First-principles data

[PBEsol] KRbMn₂F₆ (space group Fm3̄m): maximum site-projected spin moment = 4.151 μ_B
[PBE] W2MoCo20C6 (space group Fm-3m): maximum site-projected spin moment = 0.870 μ_B
[PBE] Li₄Fe₃Ge (space group R32): maximum site-projected spin moment = 2.460 μ_B
[PBEsol] NiBr2, sheet, +1% uniaxial strain in its plane, at right angles to a shortest lattice vector: maximum site-projected spin moment = 1.335 μ_B, E_strained − E_unstrained = 0.488 meV per atom, 2D uniaxial stress σ (positive in tension) = 0.478 N/m
[r2SCAN] RbKV₂F₁₀ (space group Pmc2₁): maximum site-projected spin moment = 0.960 μ_B
[r2SCAN] Ba₄V₆MoO₁₆ (space group Fmm2): maximum site-projected spin moment = 1.730 μ_B
[PBEsol] Li2MnF4 (space group Cmmm), +2% biaxial strain in the (001) plane, other dimensions held: maximum site-projected spin moment = 4.550 μ_B, E_strained − E_unstrained = 2.520 meV per atom, average of the two in-plane principal stresses (tension taken as positive) = 2.549 GPa
[PBE+U] CrMoO₅ (space group P4/n): maximum site-projected spin moment = 2.480 μ_B
[PBE] W₁₀RuNi₄ (space group P4₂/mnm): maximum site-projected spin moment = 0.000 μ_B
[PBE+U] Li₄Co₃TeO₈ (space group R3̄m): maximum site-projected spin moment = 2.700 μ_B
[PBE] BaFeSi (space group P2₁/c): maximum site-projected spin moment = 1.830 μ_B
[PBE] HfVO4 (space group P21/c): maximum site-projected spin moment = 0.981 μ_B
[rev-vdW-DF2] MnPO₃ (space group C2/m): maximum site-projected spin moment = 4.384 μ_B
[PW91] Pd4Ni3 (space group R-3m), spins alternating (11-20) planes: maximum site-projected spin moment = 0.754 μ_B
[mBJ] grattarolaite (Fe₃PO₇), (0001)-plane biaxial strain: +2.4%, cell clamped out of plane (remark: not the ground state): maximum site-projected spin moment = 4.178 μ_B; vs observed: unstrained Fe3PO7 (rhombohedral, R3m): ordered moment 4.14 μB (for Fe, neutron powder diffraction)
[HSE06] FeCl₂ (iron(II) chloride), ultrathin sheet: maximum site-projected spin moment = 3.636 μ_B
[r2SCAN] AuCoSnF₇ (space group Cmcm): maximum site-projected spin moment = 2.760 μ_B
[PBE] Mg₂Fe₂SnSb (space group Pnma): maximum site-projected spin moment = 2.360 μ_B
[PBE+U] Cs3RbCo2O5 (space group C2/c): maximum site-projected spin moment = 2.880 μ_B
[PBEsol] Mn2P2O7 (space group P21/c) (remark: not the ground state): maximum site-projected spin moment = 4.484 μ_B
[r2SCAN] K₃YNi₂O₆ (space group Pnnm): maximum site-projected spin moment = 1.790 μ_B
[PBE+U] In2CrO5 (space group Cmcm): maximum site-projected spin moment = 2.170 μ_B
[PBE+U] ScMn₂O₅ (space group Cmcm): maximum site-projected spin moment = 3.650 μ_B
[PBEsol] Ba2Zr2Co3O8 (space group I4/mmm) (remark: doubtful): maximum site-projected spin moment = 1.299 μ_B
[r2SCAN+rVV10] Ca2Mn2N (space group P4/mmm), +0.5% biaxial strain in the (001) plane (remark: doubtful: differences from other cells or methods may come from unequal k-meshes, smearings or other settings): maximum site-projected spin moment = 4.182 μ_B
[r2SCAN] K4Na2Co2O5 (space group P42/mnm): maximum site-projected spin moment = 2.480 μ_B
[PBE+U] EuBrI (space group Pnma): maximum site-projected spin moment = 6.740 μ_B
[r2SCAN+rVV10] AgFeHf₂O₆ (space group R3): maximum site-projected spin moment = 3.949 μ_B
[PBEsol] M′-type neodymium orthotantalate, -2% (010) biaxial strain: maximum site-projected spin moment = 2.806 μ_B, average of the two in-plane principal stresses (tension taken as positive) = -6.384 GPa
[PBEsol+U] CoSnO3 (space group R-3): maximum site-projected spin moment = 2.672 μ_B
[PBE+U] CdNiCr₃O₈ (space group R3̄m): maximum site-projected spin moment = 2.200 μ_B
[PBEsol] SrMnBi₂ (space group I4̄m2), uniaxially strained by +2.25% along [110]: maximum site-projected spin moment = 3.728 μ_B, E_strained − E_unstrained = 3.423 meV per atom, σ_uniaxial (tensile > 0) = 1.751 GPa; vs observed: unstrained SrMnBi2 (I4/mmm): ordered moment 3.75 μB (single crystal, for Mn, 10 K, single-crystal neutron diffraction)